## cubic Co7Cu (Fm-3m)
r²SCAN results
volume: 11 Å³ per atom

## tetragonal Cd3Hg2S4Se (I-4m2)
HSE results
calculated smallest direct gap: 1.038 eV

## Hf4Pd5In (P4/mmm)
GGA-PBEsol results
formation energy: -0.6 eV per atom

## orthorhombic C10H6As4S4 (Fmmm)
r²SCAN+D3(BJ) results
volume: 16 Å³ per atom

## tetragonal CoAg2Cu (P4/mmm)
GGA-PBEsol results
elastic Debye temperature: 307.5 K

## Pd2SbTe3 (P-3m1)
GGA-PBEsol results
bulk modulus: 71 GPa

## tetragonal Ca5In4Sn (P4/mmm)
r²SCAN results
volume: 28 Å³ per atom

## TiAl3-type TaPd3
PET-OMAD-S (machine-learned potential) results
volume: 15 Å³ per atom
measured: volume = 15.01 Å³/atom (diffraction)

## triclinic Sn2BiSbTe5 (P1), P1-ordered, unlike-pair fraction 67%
r²SCAN results
reflectance at 589 nm: 61.41 %
refractive index at 589 nm: 3.775
extinction coefficient at 589 nm: 4.040
refractive index at 193 nm: 1.393
extinction coefficient at 193 nm: 1.301

## Li2Ge2S3 (C2/m), on the lattice of Li2Ge2Se3
GGA-PBEsol results
calculated band gap: 1.1 eV

## monoclinic MgLaAu2Zn2 (C2/m)
HSE results
bulk modulus: 78 GPa

## YF3 (Pmmn)
GGA-PBEsol results
remark: doubtful
hole mass (harmonic mean over directions): 1.789 m_e

## monoclinic C7H4Br2S (P2_1/m)
rVV10 results
bulk modulus: 15 GPa

## orthorhombic Ti2NbCo3 (Amm2), at a pressure of 5 GPa
GGA-PBEsol results
longest distance from Ti to its first shell of neighbours: 2.854 Å
change in volume: -2.817 %

## triclinic C9H11ClN2O (P-1), at a pressure of 2 GPa
HSE06+D3 results
remark: doubtful
hole mass (harmonic mean over directions): 1.587 m_e

## tetragonal TaMn2In (P4/mmm)
HSE results
remark: doubtful: it includes the strain energy of another functional's geometry
formation energy: 0.2 eV per atom

## Sr3HfGeO7 (I4mm)
GGA-PBEsol results
volume: 13 Å³ per atom

## tetragonal ordered AlP0.75Sb0.25 (P-4m2)
GGA-PBEsol results
electron effective mass: 0.29 electron masses

## tetragonal Rb2MoOCl5 (I4mm), (110) in-plane biaxial strain of +1%
DFT-LDA results
remark: doubtful: the gap is so narrow that the bands may be inverted
hole mass (harmonic mean over directions): 2.167 m_e

## C12H6Se6 (C2/c)
HSE06+D3(BJ) results
volume: 15 Å³ per atom
measured: volume = 16.01 Å³/atom (295 K, diffraction)

## HAlS2 (Pmn21)
rev-vdW-DF2 results
volume: 16 Å³ per atom

## Ba2Pt3CuSn4 (P-4m2), +4.5% uniaxial strain along [001]
AM05 results
density of states within about 0.2 eV of the Fermi level: 0.522 states/eV per atom

## orthorhombic CuGaO2 (Pna2_1), -2.4% [001] uniaxial strain
mBEEF results
onset of strong absorption (10 per μm): 2.409 eV
reflectance at 589 nm: 15.64 %
refractive index at 589 nm: 2.225
extinction coefficient at 589 nm: 0.387
refractive index at 193 nm: 1.901
extinction coefficient at 193 nm: 0.690

## Cs3MnCl5 (I4/mcm)
PET-OMat-S (machine-learned potential) results
elastic constant C44: 7.71 GPa
Poisson's ratio (Hill average): 0.281
longitudinal speed of sound in a polycrystal: 2.406 km/s
transverse speed of sound in a polycrystal: 1.327 km/s
elastic Debye temperature: 131.9 K